1. AuIrTe4 (P2/m): HSE06 calculated band gap 0.0 eV
2. monoclinic Ba2VBr6 (P2_1/c, #14): r2SCAN+U+rVV10 E_hull 6 meV per atom, ρ_calc 4.71 g/cc
3. triclinic C32H36N8O2Tl2 (P-1, #2): r2SCAN+rVV10 compression modulus 13 GPa
4. CsRbBiF6 (P-31c): r2SCAN Vzz at the F nucleus 11.2 ×10²¹ V/m², F-site field-gradient asymmetry parameter 0.03
5. rhombohedral tricalcium tungstate (Ca3WO6) (R-3, #148): r2SCAN shifted to the HSE06 gap n∞ 1.95, ε_inf 3.79, real part of the complex refractive index at 589 nm 1.99, Δn (long-wavelength limit) 0.021, birefringence at 589 nm 0.022, Abbe coefficient 28
6. hexagonal YPtIn (P-62m, #189): r2SCAN 5p orbital population per In atom (occupied states) 2.2, indium 5p band centre (filled states only, Fermi level at zero) -2.72 eV
7. triclinic C14H8O2N2Br2 (P-1, #2): r2SCAN+rVV10 conduction-band effective mass at 5° from the a axis 1.7 m0, electron effective mass at 12° from the b axis 6.4 m0, me* (8° from c*) 17 m0
8. rhombohedral Rb3Np3ZrSe8 (R-3m, #166): r2SCAN+rVV10 E_form -1.7 eV per atom
9. orthorhombic RuBrCl2 (Ama2, #40): r2SCAN+rVV10 4d-projected local density of states at the Fermi level per eV per ruthenium atom 1.43, 4p-projected local density of states at the Fermi level per eV per bromine atom 0.36, 3p-projected local density of states at the Fermi level per eV per chlorine atom 0.26
10. trigonal RbK3Ru2O8 (P-3m1, #164): r2SCAN size of the Ru NMR quadrupolar coupling CQ 8.04 MHz, frequency of the uppermost Ru NQR line 2.41 MHz
11. rhombohedral Ti3Ta3Ir2 (R32, #155): r2SCAN reflectance (λ = 450 nm) 64 %, reflectance (λ = 550 nm) 64 %, reflectance (λ = 633 nm) 64 %, reflectance (λ = 650 nm) 64 %
12. Sr2Cu2ThSe5 (C2/m): r2SCAN+rVV10 Vzz at the Sr nucleus 4.20 ×10²¹ V/m², Sr-site field-gradient asymmetry parameter 0.29, size of the Sr NMR quadrupolar coupling CQ 31.0 MHz, frequency of the uppermost Sr NQR line 5.13 MHz, Vzz at the Cu nucleus 1.09 ×10²¹ V/m², Cu-site field-gradient asymmetry parameter 0.00
13. rhombohedral ZnPdF6 (R-3, #148): r2SCAN electronic band gap at the r2SCAN level without SOC 2.16 eV
14. monoclinic Ta3Se4 (C2/m, #12): r2SCAN 5d orbital population per Ta atom (occupied states) 4.0, tantalum 5d band centre (filled states only, Fermi level at zero) -2.92 eV, 4p orbital population per Se atom (occupied states) 4.4, selenium 4p band centre (filled states only, Fermi level at zero) -4.54 eV
15. La2AgAuZn4 (Amm2): r2SCAN Im ε_inter at ħω = 3 eV 9.5, Im ε_inter at ħω = 5 eV 5.8
16. orthorhombic Pb2NiPaS5 (Cmc2_1, #36): r2SCAN E_form -1.0 eV per atom
17. tetragonal CaLa2Cu2O7 (I4/mmm, #139): r2SCAN conduction-band effective mass 1.40 m0
18. C13H10Cl5NO (P-1): r2SCAN+rVV10 conduction-band effective mass 5.20 m0
19. Cs4Th2(P2S6)3 (P-1): r2SCAN+rVV10 E_form -1.1 eV per atom
20. orthorhombic Ag3Sn (Pmm2, #25): r2SCAN cell volume per atom 19 A^3/atom; vs expt.: Ag3Sn (Pmmn): volume = 18.49 Å³/atom (diffraction)
21. orthorhombic ZrIr6Al5 (Cmmm, #65): r2SCAN E_form -1.0 eV per atom
22. tetragonal Zr2Ru (P4/mmm, #123): r2SCAN 4d orbital population per Zr atom (occupied states) 3.0, zirconium 4d band centre (filled states only, Fermi level at zero) -1.93 eV, 4d orbital population per Ru atom (occupied states) 7.4, ruthenium 4d band centre (filled states only, Fermi level at zero) -2.64 eV
23. orthorhombic CaCu2In (Pmma, #51): r2SCAN DOS(EF) 0.39 per eV per atom
24. monoclinic SrSc4Si5O17 (P2_1/m, #11): r2SCAN energy separation between the two highest valence bands 0.00 eV
25. monoclinic Mn4(C2O4)(PO4)2·2H2O (P2_1/c, #14): r2SCAN+U+rVV10 stiffness coefficient c46 -11.4 GPa
26. monoclinic Ce6Os2Pb (C2/m, #12): r2SCAN total magnetic moment per atom 0.5 Bohr magnetons per atom
27. monoclinic Ca8Cu2Ga (Cm, #8): r2SCAN 3d orbital population per Cu atom (occupied states) 9.9, copper 3d band centre (filled states only, Fermi level at zero) -2.97 eV, 4s orbital population per Ga atom (occupied states) 1.7, gallium 4s band centre (filled states only, Fermi level at zero) -5.63 eV, 4p orbital population per Ga atom (occupied states) 3.7, gallium 4p band centre (filled states only, Fermi level at zero) -1.13 eV
28. AgPbBrCl2 (P21/m): r2SCAN+rVV10 Vzz at the Ag nucleus -6.68 ×10²¹ V/m², Ag-site field-gradient asymmetry parameter 0.73, Vzz at the Pb nucleus 5.01 ×10²¹ V/m², Pb-site field-gradient asymmetry parameter 0.90, Vzz at the Br nucleus -13.1 ×10²¹ V/m², Br-site field-gradient asymmetry parameter 0.34
29. tetragonal Hf5FeCo4 (P4/mmm, #123): r2SCAN mean Hf Bader volume 14.1 Å^3, mean Fe Bader volume 17.4 Å^3, mean Co Bader volume 17.7 Å^3
30. Y2Rh2Cu15 (R-3m): r2SCAN closest Cu–Cu contact distance 2.41 Å, shortest Rh–Cu distance 2.57 Å, shortest Y–Rh distance 2.81 Å
31. monoclinic CeTe4Br6 (C2/m, #12): r2SCAN+rVV10 E_form -0.9 eV per atom
32. monoclinic Na3La2ScSe6 (C2/m, #12): r2SCAN+rVV10 E_hull 24 meV per atom, E_coh 4.62 eV per atom, ρ_calc 4.56 g/cc